Simulation summary

crystal & symmetry & method & heat of formation [eV per atom] & lab value \\
\hline
monoclinic YLiO2 & P2_1/c & r2SCAN meta-GGA & -3.16 & - \\
Ga8Pd16RuZr7 & Fm-3m & r2SCAN meta-GGA & -0.66 & - \\
BiInO3 & R3c & r2SCAN+rVV10 & -1.60 & - \\
NbTlOI4 & C2 & r2SCAN+rVV10 & -1.08 & - \\
K2GeOS2 & Cmc2_1 & r2SCAN meta-GGA & -1.36 & - \\
Sc16BiGe15O56 & R-3m & r2SCAN meta-GGA & -2.71 & - \\
CsSnI3 & Pnma & HSE06 hybrid DFT & -1.03 & - \\
Nb5Cr3Se20 & Pm & r2SCAN+rVV10 & -0.79 & - \\
CdHg4Se4S & I-4m2 & r2SCAN+rVV10 & -0.32 & - \\
MgSb2Te4 & R-3m & HSE06+D3 & -0.37 & - \\
Cu5S4 & P6_3/mmc & r2SCAN meta-GGA & -0.25 & - \\
BaCu2SnSe4 & Ama2 & r2SCAN meta-GGA & -0.88 & - \\
Mo2FeTlO8 & P-3 & r2SCAN+U+rVV10 & -1.76 & - \\
rhombohedral Sn2K2O3 & - & rev-vdW-DF2 & -1.56 & - \\
Ca8La8Co7PdNb8O48 & P1 & HSE06 hybrid DFT & -2.83 & - \\
Ti4ZnGa3 & Fmmm & r2SCAN meta-GGA & -0.47 & - \\
Al3Pu & Pm-3m & r2SCAN meta-GGA & -0.36 & Al3Pu (9-layer polytype, R-3m): formation enthalpy -180.7 kJ/mol, or -0.4683 eV/atom (solution calorimetry) \\
MgK2Cl4 & I4/mmm & r2SCAN+rVV10 & -2.28 & - \\
Zn8MgCa7O16 & Cm & r2SCANh & -2.35 & - \\
Sn2ZrF8 & C2/m & r2SCAN+rVV10 & -3.15 & - \\
Cd2Ge2Sb3P & C2 & r2SCAN+rVV10 & -0.01 & - \\
CoNi2 & Immm & r2SCAN meta-GGA & -0.01 & - \\
1T-VSe2 & P-3m1 & r2SCAN meta-GGA & -0.84 & - \\
Ir3Rb2O8 & R-3m & r2SCAN meta-GGA & -1.05 & - \\
Ti15CrS32 & R-3m & r2SCANh & -1.47 & - \\
PtIn8(PF6)7F6 & P1 & r2SCAN meta-GGA & -2.51 & - \\
Be2ZnTe3 & Cc & r2SCAN meta-GGA & -0.49 & - \\
Zn8Mg8Si16SbAs31 & P1 & r2SCANh & -0.34 & - \\
Cd7Hg8AgSe8S8 & P1 & r2SCAN+rVV10 & -0.42 & - \\
Sc2Ge2O7 (scandium digermanate) & Fd-3m & r2SCAN meta-GGA & -2.77 & - \\
inverse Heusler GaCoFe2 & - & r2SCAN meta-GGA & -0.12 & - \\
Y3S2 & R-3m & r2SCAN meta-GGA & -1.83 & - \\